intermetallic Sc4PdNi3 (R-3m) ((0001) in-plane biaxial strain of -2%) was studied in SOGGA, where its cell volume per atom equals 15.4 Å^3/atom. Within DFT (PBEsol), MgPb3S4 (magnesium lead sulfide) (C2/m) ((001) in-plane biaxial strain of +2%) is found to have a cell volume per atom of 24.3 Å^3/atom. intermetallic Co2Pt7 (P-31m) was studied in DFT-LDA, where its cell volume per atom equals 13.9 Å^3/atom. Within DFT (r2SCAN), Cs2RbTaS2Se2 (Cmm2) is found to have a cell volume per atom of 38.0 Å^3/atom. intermetallic La5ZnPb3 (P6_3/mcm) ((0001) in-plane biaxial strain of +0.8%) was studied in DFT (r2SCAN), where its cell volume per atom equals 32.7 Å^3/atom. intermetallic Pd3Cu3Sn2 (Pmmm) was studied in hybrid DFT (HSE06), where its cell volume per atom equals 15.2 Å^3/atom. Within SevenNet-0 (machine-learned potential), Sr2Cu2BiSb (strontium copper bismuth antimonide) (P-4m2) is found to have a cell volume per atom of 27.6 Å^3/atom. Within r²SCANh, BaPbCl4 (barium lead chloride) (P4/mmm) is found to have a cell volume per atom of 30.6 Å^3/atom. Within DFT (r2SCAN), ordered In0.75Ga0.25Te0.5S0.5 (F222) (at p = 1.5 GPa) is found to have a cell volume per atom of 27.5 Å^3/atom. Within hybrid DFT (HSE06), In7P4As3 (R3m) (R3m chemical order, 43% hetero-pairs) is found to have a cell volume per atom of 26.8 Å^3/atom. Mg3CdF8 (Cmmm) (+3% biaxial strain in the (100) plane) was studied in DFT-LDA, where its cell volume per atom equals 12.3 Å^3/atom. Measurements on MgS (Fm-3m) find a volume of 17.61 Å³/atom (diffraction). wurtzite magnesium sulfide (P6_3mc) was studied in DFT (PBEsol), where its cell volume per atom equals 22.5 Å^3/atom. ZrNb2Ti3Ge2Si (Amm2) was studied in DFT (PBEsol), where its cell volume per atom equals 16.4 Å^3/atom. intermetallic Y5CoHg4 (P4/mmm) was studied in PET-OMat-S (machine-learned potential), where its cell volume per atom equals 24.5 Å^3/atom. PbNbNO2 (P4/mmm) was studied in DFT-LDA, where its cell volume per atom equals 12.9 Å^3/atom. Within DFT (PBEsol), intermetallic TiPt2Al5 (P2/m) is found to have a cell volume per atom of 15.0 Å^3/atom. Within r²SCAN+D3(BJ), ordered Ga0.25Al0.75Sb0.25P0.25As0.5 (Imm2) (Imm2 chemical order, 50% hetero-pairs) is found to have a cell volume per atom of 23.4 Å^3/atom. Within DFT (r2SCAN), SrHOCl (P6_3mc) ((11-20) in-plane biaxial strain of +0.75%) is found to have a cell volume per atom of 18.7 Å^3/atom. Within r²SCAN+SOC, MoFeIr2 (P4/mmm) (+2.4% uniaxial strain along [001]) is found to have a cell volume per atom of 13.6 Å^3/atom. Within DFT-LDA, intermetallic Fe3GaIn2 (P4/mmm) (remark: doubtful: it relaxed to a cell whose proportions differ from the given one's by over 8%) is found to have a cell volume per atom of 13.5 Å^3/atom. Within HSE06+D3, SnSc6Te10 (tin scandium telluride) (R-3m) ((0001) in-plane biaxial strain of -1.5%) is found to have a cell volume per atom of 29.8 Å^3/atom. MgGe2 (magnesium germanide) (I4/mmm) was studied in DFT (PBEsol), where its cell volume per atom equals 18.8 Å^3/atom. Within WC, Sn2Cd2Se3Te (C2/m) is found to have a cell volume per atom of 25.5 Å^3/atom. GeN (Pnnm) was studied in DFT (PBEsol), where its cell volume per atom equals 14.6 Å^3/atom.